Hf3SnO8 [P2] was studied in r2SCAN, where its lattice thermal conductivity along a at 300 K by the Boltzmann equation in r2SCAN equals 13.00 W/(m K), its lattice thermal conductivity along b at 300 K by the Boltzmann equation in r2SCAN equals 8.48 W/(m K), its lattice thermal conductivity along c at 300 K by the Boltzmann equation in r2SCAN equals 12.73 W/(m K), its free path beyond which half of the heat is carried at 300 K by the Boltzmann equation in r2SCAN equals 58.3 nm, its mean lattice thermal conductivity with one isotope of each element at 300 K by the Boltzmann equation in r2SCAN equals 11.48 W/(m K) and its share of the heat-carrying phonons' scattering that is by four-phonon collisions at 300 K by the Boltzmann equation in r2SCAN equals 3.0 %.
Cu2HgSiSeS3 [Cm] was studied in r2SCANh, where its computed band gap equals 1.27 eV.
Within r2SCAN, AlTi2O5 [Cmcm] is found to have a largest atomic moment of 0.34 μB, a magnetisation of 0.13 T and a lead of parallel spins over the best other order of 5 meV per magnetic atom.
Measurements on Sr2SnS4 (Ama2) find a volume of 26.61 Å³/atom (diffraction). Sr2SnS4 [Ama2] was studied in HSE06, where its volume equals 27.4 Å³/atom.
ordered Hf0.25Zr0.75O2 [P1] was studied in HSE06, where its computed band gap equals 5.54 eV.
Within r2SCAN, the (10-10) surface of MoNiP [P-62m] (spin polarisation off) is found to have a surface energy of 2.21 J/m2.
Within r2SCAN+U, Sr3Fe2MoO9 [P2_1/c] is found to have a density of 5.54 g/cm³ and an energy above competing phases of -4 meV/atom.
Ba3GaO [Pm-3m] was studied in r2SCAN+rVV10, where its density equals 5.25 g/cm³, its energy above competing phases equals 22 meV/atom, its cohesive energy equals 3.84 eV/atom and its states at Fermi level equals 0.70 per eV per atom.
Within r2SCAN, the (001) surface of SrRhAl4 [Pmma] is found to have a work function of 2.58 eV.
Within r2SCAN, Ni2Zn3Si [Fd-3m] is found to have a bulk modulus of 153 GPa.
Within HSE06, CaYAlO4 [I4mm] is found to have a computed least direct gap of 5.75 eV.
Within r2SCAN, HfTe4 [P4/mcc] is found to have a free path beyond which half of the heat is carried at 300 K by the Boltzmann equation in r2SCAN of 42.6 nm and a share of the heat-carrying phonons' scattering that is by four-phonon collisions at 300 K by the Boltzmann equation in r2SCAN of 3.0 %.
RbCaAs [P4/nmm] was studied in AMSET without the carriers' screening of phonons (r2SCAN's bands fitted to HSE06's, with spin-orbit coupling), where its share of polar phonons in the pure crystal's scattering of holes at 900 K equals 91 %, its ratio of the best axis's peak power factor with holes at 900 K by AMSET to the worst axis's at that doping equals 2.8, its peak power factor with holes at 900 K by AMSET along the best axis equals 2.0 μW/(cm K²), its conductivity with 10¹⁹ holes per cm³ at 900 K by AMSET equals 0.00 S/cm and its mobility with 10¹⁹ holes per cm³ at 900 K by AMSET equals 0.0 cm²/(V s).
Heusler Ni2TaAl was studied in PBEsol, where its volume equals 13.0 Å³/atom.
Fe3AlC [R-3m] was studied in r2SCAN, where its shear modulus equals 83 GPa and its Young's modulus equals 213 GPa.
inverse Heusler Fe2CoSi [F-43m] was studied in r2SCAN, with independent particles, where its film's extinction coefficient k at 193 nm equals 1.77 and its film's refractive index n at 193 nm equals 2.22.
Within r2SCAN, BeSiAsP [Cc] is found to have a lattice thermal conductivity along a at 300 K by the Boltzmann equation in r2SCAN of 74.57 W/(m K), a lattice thermal conductivity along b at 300 K by the Boltzmann equation in r2SCAN of 74.67 W/(m K), a lattice thermal conductivity along c at 300 K by the Boltzmann equation in r2SCAN of 79.79 W/(m K), a free path beyond which half of the heat is carried at 300 K by the Boltzmann equation in r2SCAN of 557.7 nm, a mean lattice thermal conductivity with one isotope of each element at 300 K by the Boltzmann equation in r2SCAN of 76.57 W/(m K) and a share of the heat-carrying phonons' scattering that is by four-phonon collisions in r2SCAN at 300 K of 5.32 %.
ScHf3 [P6_3/mmc] was studied in r2SCAN, from the Fermi surface, where its mean plasma frequency equals 3.16 eV.
BiMoO4 [P2_1/c] was studied in r2SCAN, where its shear modulus equals 41 GPa and its Young's modulus equals 105 GPa.
In the lab, Zr (Im-3m) shows a volume of 23.72 Å³/atom (diffraction). Within r2SCAN, Zr [Fm-3m] is found to have a volume of 23.3 Å³/atom.
Ir5Sn7 [I4mm] was studied in r2SCAN, where its formation energy equals -0.27 eV/atom.
ZrTaC2 [I41/amd] was studied in r2SCAN, for the best-conducting or the mean polarisation (remark: above a zero of ε1 at 1.85 eV that is too damped to count), where its energy of the lowest plasmon for the best-conducting or the mean polarisation equals 17.41 eV.
Experiment gives LiLa4CuO8 (Cmmm) a volume of 12.96 Å³/atom (diffraction). Within HSE06, LiLa4CuO8 [Cmmm] is found to have a volume of 12.9 Å³/atom.
InGa2AlO6 [C2/c] was studied in HSE06, where its formation energy equals -2.14 eV/atom.
AgCr2Se4 [Fd-3m] was studied in r2SCAN, where its volume equals 21.7 Å³/atom.
Within Boltzmann equation in the hybrid HSE06, Lu2O2(CN2) [P-3m1] (temperature: 300) is found to have a mean lattice thermal conductivity at 300 K by the Boltzmann equation in HSE06 of 6.39 W/(m K), a lattice thermal conductivity in its worst direction at 300 K by the Boltzmann equation in HSE06 of 5.48 W/(m K), a ratio of the best direction's lattice thermal conductivity to the worst's at 300 K by the Boltzmann equation in HSE06 of 1.25, a mean width of the phonons, as a share of their frequency, at 300 K by the Boltzmann equation in HSE06 of 2.14 % and a share of the lattice thermal conductivity that is tunnelling between modes at 300 K by the Boltzmann equation in HSE06 of 3.01 %.
P4O7S [P-1] was studied in at 0 K, the Pockels tensor, where its largest clamped Pockels coefficient r equals 0.00 pm/V, its clamped n³r over the permittivity along the field in the best direction equals 0.00 pm/V and its largest clamped n³r equals 0.00 pm/V.
LaGaSe2 [R-3m] (temperature: 300, bands: hse06, carriers: electrons, doping: 19) was studied in strained cells' levels (r2SCAN, without spin-orbit coupling), where its electrons' deformation potential equals 3.1 eV.
The (100) surface of ordered InAs0.875P0.125 [F-43m] was studied in r2SCAN+rVV10, where its surface energy equals 0.89 J/m2.
Within r2SCAN, the (100) surface of Ga2Si2O7 [P2_1/c] is found to have a surface energy of 0.76 J/m2.
Within r2SCAN, MnVO3-II (remark: the magnetic order is undecided) is found to have a largest atomic moment of 4.01 μB, a magnetisation of 1.43 T, a size of the spin polarisation at Fermi level of 100 % and a lead of parallel spins over the best other order of 1 meV per magnetic atom.
The (100) surface of BiReO4 [Cmcm] was studied in r2SCAN, where its work function equals 3.50 eV.